First-principles data

## wolframite-type MgMoO₄, substitutional Zr on the Mo site (ZrMo), 25% Zr doping
DSH results
computed width of the largest electronic gap close to E_F: 3.797 eV
computed HOMO-LUMO energy gap ΔE_HL: 3.797 eV
total spin moment m_s of the cell: 2 Bohr magnetons
maximum atom-resolved spin moment: 0.859 Bohr magnetons
observed: MgMoO4 (C2/m): optical gap = 4.97 eV (the energy at which the edge's Urbach tails converge, from 100 to 500 K, by optical absorption, on a single crystal)

## chalcopyrite CuAlS₂, substitutional Ti on the Al site (TiAl), 1 in every 8 substituted
HSE06 results
remark: doubtful
computed width of the largest electronic gap close to E_F: 2.096 eV
observed: undoped CuAlS2 (I-42d): band gap = 3.45 eV

## tetragonal Rb₂CdCl₂Br₂ (space group I4/mmm)
HSE06 results
computed width of the largest electronic gap close to E_F: 4.082 eV
computed HOMO-LUMO energy gap ΔE_HL: 4.082 eV

## triclinic NaAl₁₁N₁₂ (space group P1), pair arrangement: intermediate
HSE06 results
remark: doubtful: a hybrid seldom loses a moment, so this one has probably kept a false state from its start
computed width of the largest electronic gap close to E_F: 3.430 eV
computed HOMO-LUMO energy gap ΔE_HL: 1.086 eV
total spin moment m_s of the cell: 0.000 Bohr magnetons
maximum atom-resolved spin moment: 0.531 Bohr magnetons